Computed values

alpha-PbO2-type ZnF2 | DFT-r2SCAN | crystallographic density Dx 5.024 g/cm³ | average nearest-neighbor distance ⟨dNN⟩ 1.996 Å | lattice parameter a 4.687 Å | unit cell dimension b 5.661 Å | unit-cell parameter c 5.151 Å | closest interatomic contact involving zinc 1.996 Å [experimental value: ZnF2 (tetragonal, P42/mnm): density 4.95 g/cm³]
In2GaSb3 [I-4m2, tetragonal] | DFT-PBE | heat of formation -0.13 eV per atom
ordered Hf0.5Zr0.5O2 [R-3m, rhombohedral], under 6 GPa | DFT-PBEsol | orientationally averaged effective hole mass (harmonic average) 0.700 m0
fluorite-type CoSi2 [Fm-3m], +1.5% uniaxial strain along [110] | DFT-PBE | calculated band gap 0.00 eV
MgHg5S6 [P3m1, trigonal] | PET-OMat-S (machine-learned potential) | lowest zone-centre optic mode frequency (negative when imaginary) 19.33 cm^-1
ordered ZnS0.5Te0.5 [P3m1, trigonal] | PET-OMat-S+D3(BJ) (machine-learned potential) | mean atomic volume 23.7 A^3/atom
ZrTiVN3 [P3m1, trigonal] | DFT-r2SCAN | lattice parameter a 3.067 Å | unit-cell parameter c 7.421 Å | crystallographic density Dx 6.372 g/cm³ | average nearest-neighbor distance ⟨dNN⟩ 2.136 Å | minimum first-shell distance around N 2.103 Å | distance from N to its farthest first-shell neighbor 2.252 Å
Fe2CoNi [P4/mmm], +1% biaxial strain in the (100) plane, other dimensions held | DFT-PBEsol | net spin moment 1.95 μB per atom
CsRbZrCl6 [F-43m, cubic] | DFT (LDA) (remark: doubtful) | orientationally averaged effective hole mass (harmonic average) 1.380 m0
ideal β-cristobalite GeO2 [Fd-3m], +2% biaxial strain in the (110) plane | DFT-PBEsol | calculated band gap 2.01 eV [experimental value: unstrained GeO2 (rutile, P42/mnm): band gap 4.68 eV]
HfS2, isolated sheet, +3% in-plane biaxial strain | DFT-r2SCAN | lowest zone-centre optic mode frequency (negative when imaginary) 145.1 cm^-1
ordered Cd0.5Zn0.5Se0.5S0.5 [Pmm2, orthorhombic], -2% equibiaxial strain in (001) | LDA+U | E_strained − E_unstrained 3.974 meV per atom | mean biaxial stress (tension positive) -1.426 GPa
YFe3 [R-3m, rhombohedral], -0.8% equibiaxial strain in (0001) | SevenNet-l3i5 (machine-learned potential) | mean atomic volume 15.3 A^3/atom
ordered W0.5Mo0.5 [Cmmm, orthorhombic], +0.75% equibiaxial strain in (010) | DFT-PBE (remark: doubtful) | E_strained − E_unstrained 2.085 meV per atom
GaAl2N3 [Immm], +2% biaxial strain in the (001) plane, other dimensions held | HSE06@PBE | calculated Eg^dir 3.728 eV [experimental value: GaAl2N3 (alloy, P63mc): band gap 4.87 eV (film, optical transmittance and reflectance)]
Ga6AlN3As4 [R3m] | PET-OMat-S (machine-learned potential) | C44 37.36 GPa | Poisson's ratio from the Hill-averaged bulk and shear moduli 0.288 | Vickers hardness (empirical model) 5.847 GPa | speed of sound (longitudinal, polycrystalline) 5.042 km s⁻¹ | polycrystalline shear wave velocity 2.751 km s⁻¹ | ΘD (elastic) 347.0 K
Co3Cu [C2/m, monoclinic] | DFT-PBE | average DOS within approximately ±0.2 eV of the Fermi level 1.012 states/eV per atom | mean carrier speed at the Fermi energy 2.833 10⁵ m/s | spin polarization around the Fermi energy -68.04 % | max. atomic spin moment ms 1.707 Bohr magnetons
AlN [P-6m2, hexagonal] | r²SCAN+rVV10 | crystallographic density Dx 2.872 g/cm³ | average nearest-neighbor distance ⟨dNN⟩ 1.806 Å | lattice parameter a 3.128 Å | unit-cell parameter c 5.596 Å | average nearest-neighbor distance at the 3-coordinate Al site 1.806 Å [experimental value: AlN (point group 6mm, P63mc): density 3.26 g/cm³]
GeSi2 [P-3m1] | GW (G0W0 from PBE) | calculated band gap 0.93 eV
B2 AuCd [Pm-3m], -0.5% biaxial strain in the (110) plane | DFT-r2SCAN | average DOS within approximately ±0.2 eV of the Fermi level 0.234 states/eV per atom | mean carrier speed at the Fermi energy 15.82 10⁵ m/s | E_strained − E_unstrained 0.683 meV per atom | mean biaxial stress (tension positive) -0.926 GPa
La2TiO5 [Pnma, orthorhombic], ε_[100] = -2%, uniaxial | DFT-PBE | lattice parameter a 10.84 Å | unit cell dimension b 3.948 Å | unit-cell parameter c 11.65 Å | crystallographic density Dx 5.406 g/cm³ | average nearest-neighbor distance ⟨dNN⟩ 2.081 Å | minimum first-shell distance around La 2.393 Å [experimental value: La2TiO5 (Pnma): a = 11.009, b = 3.943, c = 11.406 Å (diffraction, on the paper's own axes); unstrained La2TiO5 (Pnma): density 5500 kg/m³]
L10 NiPt [P4/mmm] | DFT-PBEsol | average DOS within approximately ±0.2 eV of the Fermi level 1.531 states/eV per atom | mean carrier speed at the Fermi energy 3.215 10⁵ m/s | spin polarization around the Fermi energy -40.94 % | Voigt–Reuss–Hill shear modulus 103.3 GPa | Hill-averaged Young's modulus 272.2 GPa | C12 159.3 GPa
BaCaCr2O6 [P4/mmm], spins ferromagnetic | DFT-PBEsol | heat of formation -2.42 eV per atom
ordered AlTe0.25Se0.5S0.25 [P3m1, trigonal], -0.75% equibiaxial strain in (0001) | PBE+D3(BJ) | mean atomic volume 24.8 A^3/atom
cubic SrTiO3 | DFT-PBEsol | lattice parameter a 3.888 Å | crystallographic density Dx 5.183 g/cm³ | average nearest-neighbor distance ⟨dNN⟩ 2.105 Å [experimental value: a = 3.9 Å (cubic), density 5.11 g/cm³ (cubic)]
K4ZnP2 [C2221], +4.5% biaxial strain in the (001) plane, other dimensions held | DFT (LDA) (remark: doubtful) | orientationally averaged effective hole mass (harmonic average) 1.284 m0
La2FeAlO6 [P4/mmm, tetragonal] | DFT-PBE (remark: doubtful: the run may have ended in a false, metastable or unconverged electronic or spin state) | average DOS within approximately ±0.2 eV of the Fermi level 0.494 states/eV per atom | spin polarization around the Fermi energy -39.25 % | max. atomic spin moment ms 2.109 Bohr magnetons
W3MoS7Se [P3m1], -1.5% uniaxial strain along [1-100] | GFN1-xTB (tight binding) (remark: doubtful) | electron effective mass 1.20 m0
SnCN2H5Br3 [Amm2] | revPBE | calculated band gap 0.91 eV
austenite (Fe) | DFT-PBEsol (remark: not the ground state) | mean atomic volume 9.9 A^3/atom [experimental value: volume 11.58 Å³/atom (diffraction)]
Ge2BiSb3Te8 [Pm, monoclinic], -2% equibiaxial strain in (001) | DFT-PBE | calculated Eg^dir 0.196 eV
Fe2PtCo9 [P4/mmm] | DFT (LDA) (remark: doubtful) | net spin moment 1.42 μB per atom